Simulation summary

## Ni8AgAu3 intermetallic in P-6m2
HLE17 results
net spin moment: 0.28 μB/atom

## rubidium thallium scandium chloride (Rb2TlScCl6) in P4/mmm
rSCAN results
near-Fermi-level density of states (DOS, window half-width ≈ 0.2 eV): 0.163 states/eV per atom

## Rh2Pt4In7Sn intermetallic in Pm, +1.6% strain applied along the [100] axis
r2SCAN+SOC results
calculated band gap: 0.00 eV

## NaFeAlH6 in P312, +1.5% biaxial strain in the (0001) plane
GLLB-SC results
calculated band gap: 2.81 eV

## InBPSb in P3m1
BEEF-vdW results
compression modulus: 67 GPa

## zinc-blende ZnS in F-43m
Stillinger-Weber (force field) results
relative total energy (P3m1 phase taken as zero): 0.00 meV atom⁻¹

## TiNBr in R-3m, (0001) in-plane biaxial strain of +1.5%
PET-OMat-S+D3(BJ) (machine-learned potential) results
V/N: 16.3 Å3/atom
experiment: unstrained TiNBr (Pmmn): volume 18.26 Å³/atom (diffraction)

## TiAg2Al5 intermetallic in I4/mmm
BEEF-vdW results
E_f: -0.19 eV atom⁻¹

## scandium tin arsenide (Sc6Sn2As) in P-62m
PET-MAD-S 1.6 (machine-learned potential) results
remark: without LO-TO splitting
highest optical phonon frequency at Γ: 252 cm-1

## zirconium vanadium molybdenum nitride (ZrVMo2N4) in P-1
PET-OMAD-S (machine-learned potential) results
Debye temperature from elastic constants: 727.6 K

## Al2In4N5P in P3m1
vdW-DF3-opt2 results
near-Fermi-level density of states (DOS, window half-width ≈ 0.4 eV): 0.094 states/eV per atom

## Hg3BeTe4 in R3m
DFT-HSE06 results
calculated band gap: 0.47 eV

## Ag2WBr6 in R-3, +0.75% biaxial strain in the (0001) plane
r2SCAN-L results
reflectivity R(λ = 589 nm): 15.37 %
refractive index at a wavelength of 589 nm: 2.030
imaginary part of the refractive index at 589 nm: 0.643
refractive index at a wavelength of 193 nm: 2.244
imaginary part of the refractive index at 193 nm: 0.973

## niobium gallium oxide (Nb4GaO8) in F-43m
DFT-PBEsol results
V/N: 11.7 Å3/atom

## LaBi intermetallic in P4/mmm, 3 GPa
DFT-PBEsol results
near-Fermi-level density of states (DOS, window half-width ≈ 0.2 eV): 0.478 states/eV per atom

## IrPd intermetallic in I4_1/amd
HISS results
V/N: 14.1 Å3/atom

## Mn2Au4Zn3 intermetallic in C2/m
HISS results
near-Fermi-level density of states (DOS, window half-width ≈ 0.2 eV): 0.236 states/eV per atom
degree of spin polarisation around EF: -8.86 %
largest atomic spin magnetic moment: 4.553 μ_B

## La4IrRh3Au2 intermetallic in Cm
DFT-r2SCAN results
shortest La–X distance (X in the first shell): 2.880 Å
distance from lanthanum to the furthest atom in its first coordination sphere: 3.476 Å

## ZrTi2Se5Te in P3m1
DFT-HSE06 results
near-Fermi-level density of states (DOS, window half-width ≈ 0.2 eV): 0.140 states/eV per atom

## C18H14N2S4 in P2_1/c, (100) in-plane biaxial strain of +1%
rVV10 results
remark: doubtful
harmonic mean of the directional hole effective masses: 4.705 m0

## MgGaSiN3 in Cc
DFT-HSE06 results
calculated smallest direct gap: 5.108 eV
harmonic mean of the directional hole effective masses: 1.233 m0

## WAl4 intermetallic in I4/m
HSE12s results
near-Fermi-level density of states (DOS, window half-width ≈ 0.2 eV): 0.387 states/eV per atom

## aluminum lead niobium oxide (AlPb2NbO6) in Amm2
DFT-r2SCAN results
remark: doubtful
CBM effective mass: 1.23 m0

## yttrium scandium sulfide (YSc2S3) in P-3m1
DFT-PBEsol results
compression modulus: 107 GPa